trigonal Au3Mg2 [No. 164] | MS2 | DOS within ~0.4 eV of EF: 0.327 states/eV per atom
monoclinic LaTaO4, (001) face, 3.8 Å thin film | DFT (PBEsol) | ionization potential: 5.94 eV
L10 PdPt [No. 123], neutral Pt vacancy, 32-site supercell | DFT (PBE) | mean radial shift ⟨Δr⟩ of the defect's first neighbours (negative if inward): -0.043 Å | maximum host-atom displacement: 0.067 Å
orthorhombic GeSe, two-dimensional crystal, 3-layer slab | rev-vdW-DF2 | ionization potential: 4.71 eV; vs experiment: GeSe (orthorhombic (GeS-type, Pnma)): ionisation energy = 5.47 eV (photoemission)
wurtzite Si0.5Ge0.5, (11-20) face, 7.9-Å-thick slab passivated with hydrogen | DFT (PBEsol) | electron affinity: 3.15 eV
orthorhombic ordered In0.4Ga0.6P [No. 44], (100) face, 8.0 Å thin film | PBE0@PBE | ionization potential: 6.09 eV
trigonal ordered Cd0.5Hg0.5BeS2 [No. 156], (11-20) face, 9.3 Å thin film | PBE+D3(BJ) (remark: doubtful: it includes the strain energy of another functional's geometry) | surface energy σ: 0.34 J/m2
trigonal Ti2CN [No. 164], neutral C vacancy (site 2 of 2), 48-site supercell | DFT (PBEsol) | DOS within ~0.4 eV of EF: 0.327 states/eV per atom
ZnO [F-43m] | MACE-MPA-0 (machine-learned potential) | bulk elastic modulus: 129 GPa; vs experiment: ZnO (wurtzite, P63mc): bulk modulus = 139 GPa (low-temperature limit)
rhombohedral ordered Zr0.5Ti0.5N [No. 166], (11-20) face, 9.3 Å thin film | DFT (PBEsol) | surface energy σ: 2.78 J/m2
tetragonal SrHfO3 [I4/mcm] | DFT (PBEsol) | E_form: -3.46 eV/atom; vs experiment: SrHfO3 (monoclinic): formation enthalpy = -1783.6 kJ/mol, or -3.6972 eV/atom (298 K)
hexagonal ordered Pd3Zn0.5Hg0.5 [No. 187], neutral Zn-on-Pd antisite (site 1 of 2), 24-atom simulation cell, with respect to the elemental phases | PET-OMat-S (machine-learned potential) | formation enthalpy: -0.95 eV
tetragonal Pt5SbSi [No. 123], Ir dopant on a Pt site (11-fold site), doped with 10% iridium | DFT-LDA | lattice parameter a: 3.941 Å | cell length c: 7.055 Å | avg. dopant–NN distance (2 neighbors): 2.468 Å | relative change in volume per atom: -0.463 %
TaNbC [P3m1] | DFT (PBE) | DOS within ~0.2 eV of EF: 0.295 states/eV per atom
Mg2CdZn3S6 [P3m1], Cu substituting for Mg (site 2 of 2), 1 in 6 | PBE+D3 (remark: doubtful: the moment doesn't fit the electron count, so bands are partly filled on this k-mesh) | total magnetization of the cell: 0.555 Bohr magnetons | largest on-site spin moment: 0.223 Bohr magnetons
rhombohedral ReRu [No. 166] | DFT (PBEsol) | lattice parameter a: 2.706 Å | cell length c: 13.23 Å
cubic ordered Hf0.25Zr0.75PtGe [No. 215] | DFT (r2SCAN) (remark: doubtful: it includes the strain energy of another functional's geometry) | E_form: -1.12 eV/atom
CoNiSi2 [Pmm2], (110) surface, 8.6 Å film | DFT (PBEsol) | mean nearest-neighbour distance: 2.287 Å | film thickness t from the outermost nuclear positions: 6.634 Å | minimum distance between any two atoms: 2.224 Å
orthorhombic ordered MoGe0.5Si1.5 [No. 38], In dopant on a Si site (next to 3 Ge, 5 Mo and 2 Si), doped with 16.7% indium | DFT-LDA | DOS within ~0.4 eV of EF: 0.272 states/eV per atom
CuPt-ordered GaP0.5As0.5 [No. 160], (11-20) face, 8.0 Å thin film | DFT (r2SCAN) (remark: doubtful: it includes the strain energy of another functional's geometry) | surface energy σ: 0.80 J/m2
Sc2BiO4Br, slab cut parallel to the (101) plane, with a thickness of about 7 Å, orientation given in the ordered crystal's own axes | DFT (r2SCAN) | ionization potential: 5.57 eV
hexagonal Hf3As2S3 [No. 189], (10-10) face, 12.3 Å thin film | DFT (PBEsol) | mean nearest-neighbour distance: 2.466 Å | film thickness t from the outermost nuclear positions: 10.48 Å | minimum distance between any two atoms: 2.279 Å
monoclinic ordered GaAs0.6Sb0.4 [No. 8] | revTPSS (remark: doubtful: it includes the strain energy of another functional's geometry) | E_form: -0.20 eV/atom
monoclinic Bi4AsTeSe3Br [No. 8] | PBE+D3(BJ) | E_form: -0.29 eV/atom